Simulation summary

PbSiGe2 (space group P3m1), -0.75% biaxial strain in the (0001) plane; PET-MAD-S 1.6 (machine-learned potential); cell volume per atom 26.1 Å³/atom
cubic LiI (space group Fm-3m); DFT (PBE); cell volume per atom 27.6 Å³/atom [expt.: volume = 27.00 Å³/atom (diffraction)]